Simulation summary

Experiment gives unstrained Ba2CaWO6 (I4/m) a volume of 14.81 Å³/atom (diffraction). When Ba2CaWO6 (barium calcium tungsten oxide) (space group I4/m, No. 87) (+2.4% (110) biaxial strain) is calculated with PET-OMAD-S (machine-learned potential), the volume is 15.1 Å³/atom.